Computed values

| Crystal | Space group | Case | Method | Remark | Highest zone-center phonon frequency [cm-1] | lab value |
|---|---|---|---|---|---|---|
| ScInSb2S6 | R3m | +3% biaxial strain in the (0001) plane, other dimensions held | r2SCAN+rVV10 | without LO-TO splitting | 311 | - |
| Li₂BaSiS₄ | #121 | - | PET-MAD-S 1.6 (machine-learned potential) | without LO-TO splitting | 503 | - |
| Lu₂ScInO | #123 | - | HSE | without LO-TO splitting | 418 | - |
| MnCr₂SnO₆ | #146 | - | r²SCAN | without LO-TO splitting | 648 | - |
| Y₃PdZn₃Si₂ | #189 | - | PET-OMat-S (machine-learned potential) | without LO-TO splitting | 285 | - |
| γ-TiAl | - | - | PET-OMAD-S (machine-learned potential) | without LO-TO splitting | 303 | - |
| LiN3 | I4/mcm | - | r²SCAN | without LO-TO splitting | 2136 | LiN3 (C2/m): highest zone-centre phonon 2092 cm⁻¹ (infrared-active asymmetric azide stretch) |
| In₂AlP₂As | #8 | at 1.5 GPa | GGA-PBEsol | without LO-TO splitting | 414 | - |
| Y₂In₂GaN₅ | #166 | - | r²SCAN | without LO-TO splitting | 599 | - |
| La₆BiO₁₂ | #148 | - | GGA-PBEsol | without LO-TO splitting | 545 | - |
| vulcanite CuTe | Pmmn | - | optPBE-vdW | without LO-TO splitting | 194 | - |
| K₄H₂ClBr | #10 | at 6 GPa | GGA-PBEsol | without LO-TO splitting | 829 | - |